Calculated properties

With DFT-HSE06, we obtain for CaGeN2 (space group Pbca) a calculated smallest valence-to-conduction band separation at the same k-point of 4.01 eV, a calculated density of 4.39 g/cm³ and a ΔE vs. competing phases of 18 meV per atom.
With DFT-HSE06, we obtain for K3SnO3(NH2) (space group P-1) a calculated smallest valence-to-conduction band separation at the same k-point of 4.22 eV.
Measurements on CsGeS5Ta (triclinic) find a band gap of 1.99 eV. With DFT-HSE06, we obtain for CsGeS5Ta (space group P-1) a calculated smallest valence-to-conduction band separation at the same k-point of 1.85 eV and a calculated energy gap including spin-orbit interaction of 1.84 eV.
With DFT-HSE06, we obtain for GeIn2N4Zn (space group Pmn21) a calculated smallest valence-to-conduction band separation at the same k-point of 1.71 eV and a calculated energy gap including spin-orbit interaction of 1.71 eV.
With DFT-HSE06, we obtain for KNd2NbO6 (space group P21/c) (remark: 4f levels left out) a calculated smallest valence-to-conduction band separation at the same k-point of 5.22 eV and a calculated energy gap including spin-orbit interaction of 5.15 eV.
Calculations on Be4CdTe5 (space group I-4) with DFT-HSE06 yield a calculated smallest valence-to-conduction band separation at the same k-point of 3.31 eV and a calculated energy gap including spin-orbit interaction of 2.55 eV.
In experiments on AgCd2GaS4 (Pmn21), the band gap is 2.28 eV (single crystal, 297 K, optical absorption edge). Calculations on wurtz-stannite AgCd2GaS4 with DFT-HSE06 yield a calculated smallest valence-to-conduction band separation at the same k-point of 2.23 eV.
Calculations on beta-thorium silicate with DFT-r2SCAN yield a calculated smallest valence-to-conduction band separation at the same k-point of 5.44 eV.
Calculations on Mo4Na6O18U (space group P-1) with DFT-HSE06 yield a calculated smallest valence-to-conduction band separation at the same k-point of 4.26 eV.
Calculations on BCu2InSe4 (space group I-4) with DFT-HSE06 yield a calculated smallest valence-to-conduction band separation at the same k-point of 1.75 eV and a calculated energy gap including spin-orbit interaction of 1.66 eV.
With DFT-HSE06, we obtain for AlGeLiS4 (space group I-4) a calculated smallest valence-to-conduction band separation at the same k-point of 4.18 eV and a calculated energy gap including spin-orbit interaction of 3.74 eV.
When Ag2CdS4Si (Pmn21) is measured, the band gap is 2.56 eV (powder, diffuse reflectance). With DFT-HSE06, we obtain for Ag2CdS4Si (space group Pc) a calculated smallest valence-to-conduction band separation at the same k-point of 2.66 eV and a calculated energy gap including spin-orbit interaction of 2.58 eV.
With DFT-HSE06, we obtain for CaGdO12P3Th (space group P1) a calculated smallest valence-to-conduction band separation at the same k-point of 6.69 eV and a calculated energy gap including spin-orbit interaction of 6.48 eV.
Calculations on ordered MgTe0.75Se0.25 (space group P-43m) with DFT-HSE06 yield a calculated smallest valence-to-conduction band separation at the same k-point of 3.00 eV.
With DFT-HSE06, we obtain for AsSbSe3 (space group Pnma) a calculated smallest valence-to-conduction band separation at the same k-point of 1.61 eV and a calculated energy gap including spin-orbit interaction of 1.48 eV.
With DFT-HSE06, we obtain for strontium magnesium pyrophosphate (SrMgP2O7) (space group P21/c) a calculated smallest valence-to-conduction band separation at the same k-point of 7.36 eV, a calculated density of 3.35 g/cm³ and a ΔE vs. competing phases of -5 meV per atom.
Calculations on NaO2Pr (space group I41/amd) with DFT-HSE06 (remark: 4f levels left out) yield a calculated smallest valence-to-conduction band separation at the same k-point of 4.78 eV.
Calculations on NaInTe2 (space group R-3m) with DFT-HSE06 yield a calculated smallest valence-to-conduction band separation at the same k-point of 0.87 eV and a calculated energy gap including spin-orbit interaction of 0.34 eV.
Calculations on Al2SnTe (space group I-42d) with DFT-HSE06 yield a calculated smallest valence-to-conduction band separation at the same k-point of 1.72 eV and a calculated energy gap including spin-orbit interaction of 1.47 eV.
With DFT-HSE06, we obtain for hydroxyl topaz (Al2H2O6Si) (space group Pna21) a calculated smallest valence-to-conduction band separation at the same k-point of 7.62 eV.
Calculations on O4SrTa2 (space group Pbcm) with DFT-HSE06 yield a calculated smallest valence-to-conduction band separation at the same k-point of 2.11 eV, a calculated energy gap including spin-orbit interaction of 1.77 eV, a calculated density of 9.19 g/cm³ and a ΔE vs. competing phases of 66 meV per atom.
With DFT-HSE06, we obtain for TlBSe3 (space group Cc) a calculated smallest valence-to-conduction band separation at the same k-point of 2.13 eV.
With DFT-HSE06, we obtain for ordered Cd0.8Zn0.2S (space group I-4) a calculated smallest valence-to-conduction band separation at the same k-point of 2.32 eV and a calculated energy gap including spin-orbit interaction of 2.30 eV.
With DFT-HSE06, we obtain for AsGd2O8V (space group I-4m2) a calculated smallest valence-to-conduction band separation at the same k-point of 5.05 eV.